hexagonal TaB2, at 9 GPa by DFT (PBEsol) => atomic volume 8.8 Å^3/atom; vs experiment: TaB2 (P6/mmm) at ambient pressure: volume 8.90 Å³/atom (diffraction)
PdAs2 [Pa-3] by rSCAN => calculated VBM–CBM gap 0.00 eV
ordered HgTe0.25S0.75 [P-43m] by DFT (LDA) => polycrystalline transverse sound velocity 1.333 km/s, Debye characteristic temperature from elastic data 149.8 K
fluorite CaF2, at 4 GPa by DFT (PBE) => calculated VBM–CBM gap 7.67 eV; vs experiment: CaF2 (Fm-3m) at ambient pressure: band gap 12.0 eV
BN [F-43m], +3% uniaxial strain along [110], other dimensions held by DFT (PBE) => strain energy Es 13.86 meV atom⁻¹, uniaxial tensile stress (negative in compression) 24.87 GPa
Ga2AlN3 [I-4m2], -1% biaxial strain in the (001) plane by DFT (PBEsol) => relative change in the (001) interplanar spacing 1.118 %
AgRb3Br4 [Pm-3m] by DFT (PBE) => bulk modulus K 15 GPa
zinc-blende BP, at 3 GPa by DFT (PBE) => harmonic mean of the directional hole effective masses 0.282 m₀